| Formula | Symmetry | System | Theory | Remark | Result | measured |
|---|---|---|---|---|---|---|
| MnCoPd<sub>2</sub> | Pmmm, #47 | - | DFT-PBE | - | electronic density of states near the Fermi level (within about 0.4 eV) 1.080 states/eV per atom; largest single-site spin moment (m<sub>max</sub>) 3.713 μB | - |
| Fe8Co5Ni3 | P2/m | +1.6% biaxial strain in the (001) plane | DFT-PBE | - | electronic density of states near the Fermi level (within about 0.4 eV) 0.953 states/eV per atom; electron spin polarization in an energy window around E<sub>F</sub> -66.94 %; largest single-site spin moment (m<sub>max</sub>) 2.767 μB; strain energy per atom 4.202 meV atom⁻¹; ⟨σ<sub>∥</sub>⟩ (tension positive) 3.841 GPa | - |
| manganese aluminium boride MAB phase | - | in the ferromagnetic phase | DFT-PBE | - | electronic density of states near the Fermi level (within about 0.4 eV) 0.575 states/eV per atom; electron spin polarization in an energy window around E<sub>F</sub> 21.56 %; largest single-site spin moment (m<sub>max</sub>) 0.413 μB | Mn2AlB2 (Cmmm): ordered moment = 0.71 μB (for Mn, 1.6 K, neutron powder diffraction) |
| Ru<sub>2</sub>CoSn | P4<sub>2</sub>/mmc, #131 | - | DFT (r2SCAN) | - | electronic density of states near the Fermi level (within about 0.4 eV) 0.627 states/eV per atom; electron spin polarization in an energy window around E<sub>F</sub> -28.20 %; largest single-site spin moment (m<sub>max</sub>) 2.426 μB | - |
| Ta<sub>2</sub>NbN<sub>3</sub> | Pmm2, #25 | [010] axis strained uniaxially by +1% | DFT-PBE | - | electronic density of states near the Fermi level (within about 0.4 eV) 0.115 states/eV per atom | - |
| Hf<sub>2</sub>NbTi<sub>3</sub>C<sub>6</sub> | C2/m, #12 | -2.4% isotropic strain within the (001) plane | WC | - | electronic density of states near the Fermi level (within about 0.4 eV) 0.213 states/eV per atom | - |
| MnPtAgPb | P-42m, #111 | - | DFT-PBEsol | - | electronic density of states near the Fermi level (within about 0.4 eV) 0.440 states/eV per atom; electron spin polarization in an energy window around E<sub>F</sub> -7.48 %; largest single-site spin moment (m<sub>max</sub>) 3.878 μB; relative energy vs. F-43m ordering 15.61 meV atom⁻¹ | - |
| CuV<sub>2</sub>Se<sub>4</sub> | Fd-3m, #227 | - | DFT-PBEsol | - | electronic density of states near the Fermi level (within about 0.4 eV) 0.776 states/eV per atom; electron spin polarization in an energy window around E<sub>F</sub> 83.81 %; largest single-site spin moment (m<sub>max</sub>) 1.583 μB | - |
| HfPtSe<sub>4</sub> | P-3m1, #164 | - | r2SCAN+rVV10 | - | electronic density of states near the Fermi level (within about 0.4 eV) 0.115 states/eV per atom | - |
| MoIrSiGe | Pmm2, #25 | pressure: 6 GPa | LAK | - | electronic density of states near the Fermi level (within about 0.4 eV) 0.475 states/eV per atom | - |
| TaVN<sub>2</sub> | Amm2, #38 | - | vdW-DF-cx | - | electronic density of states near the Fermi level (within about 0.4 eV) 0.148 states/eV per atom | - |
| CoGe2 | Cmce | +1% biaxial strain in the (001) plane | DFT-PBE | - | electronic density of states near the Fermi level (within about 0.4 eV) 0.417 states/eV per atom | - |
| Fe<sub>2</sub>ScIn<sub>3</sub>S<sub>8</sub> | R-3m, #166 | -0.75% isotropic strain within the (0001) plane | PW91 | - | electronic density of states near the Fermi level (within about 0.4 eV) 0.378 states/eV per atom; electron spin polarization in an energy window around E<sub>F</sub> -97.09 %; largest single-site spin moment (m<sub>max</sub>) 3.158 μB | - |
| Fe<sub>7</sub>Co<sub>4</sub>Ni<sub>3</sub> | P4/mmm, #123 | [001] axis strained uniaxially by -2% | DFT-PBE | - | electronic density of states near the Fermi level (within about 0.4 eV) 0.955 states/eV per atom; electron spin polarization in an energy window around E<sub>F</sub> -64.36 %; largest single-site spin moment (m<sub>max</sub>) 2.786 μB; strain energy per atom 0.720 meV atom⁻¹; uniaxial tensile stress (negative in compression) -0.876 GPa | - |
| HfTi6N7 | C2/m | - | revPBE | - | electronic density of states near the Fermi level (within about 0.4 eV) 0.404 states/eV per atom | - |
| AuCu<sub>5</sub>Sn<sub>4</sub>Bi<sub>2</sub> | Cm, #8 | -1.5% isotropic strain within the (001) plane | DFT-PBEsol | - | electronic density of states near the Fermi level (within about 0.4 eV) 0.372 states/eV per atom; ⟨σ<sub>∥</sub>⟩ (tension positive) -2.396 GPa | - |
| VMo<sub>2</sub>N<sub>3</sub> | P-6m2, #187 | ε<sub>biax</sub> = +2.4% in the (11-20) plane, all other strains zero | DFT-PBEsol | - | electronic density of states near the Fermi level (within about 0.4 eV) 0.520 states/eV per atom; strain energy per atom 29.23 meV atom⁻¹; ⟨σ<sub>∥</sub>⟩ (tension positive) 20.14 GPa | - |
| Cr<sub>5</sub>NiTe<sub>6</sub> | P-3m1, #164 | - | DFT-PBE | - | electronic density of states near the Fermi level (within about 0.4 eV) 0.592 states/eV per atom; electron spin polarization in an energy window around E<sub>F</sub> 48.31 %; largest single-site spin moment (m<sub>max</sub>) 3.358 μB | - |
| ordered Na<sub>0.5</sub>Li<sub>0.5</sub>Ti<sub>2</sub>O<sub>4</sub> | F-43m, #216 | - | DFT-PBEsol | - | electronic density of states near the Fermi level (within about 0.4 eV) 0.345 states/eV per atom | - |
| Y<sub>2</sub>CoGa<sub>8</sub> | P4/mmm, #123 | +0.8% isotropic strain within the (110) plane | DFT (LDA) | - | electronic density of states near the Fermi level (within about 0.4 eV) 0.335 states/eV per atom; strain energy per atom 1.266 meV atom⁻¹; ⟨σ<sub>∥</sub>⟩ (tension positive) 1.554 GPa | - |
| NbW<sub>3</sub>S<sub>8</sub> | P-6m2, #187 | - | PBE+D3(BJ) | doubtful: the average over energy may be far from the value at the Fermi level itself, and can even change the other way | electronic density of states near the Fermi level (within about 0.4 eV) 0.188 states/eV per atom | - |
| Hf2TaNbC4 | C2/m | +3.38% shear strain between [010] and [100] | DFT-PBE | - | electronic density of states near the Fermi level (within about 0.4 eV) 0.294 states/eV per atom; strain energy per atom 8.960 meV atom⁻¹; σ<sub>shear</sub> 7.206 GPa | - |
| TiMo2ReS8 | Pmm2 | - | PBE+D3(BJ) | - | electronic density of states near the Fermi level (within about 0.4 eV) 0.442 states/eV per atom | - |
| NaInPCl | P2/m, #10 | pressure: 3 GPa | DFT-PBE | doubtful | electronic density of states near the Fermi level (within about 0.4 eV) 0.211 states/eV per atom | - |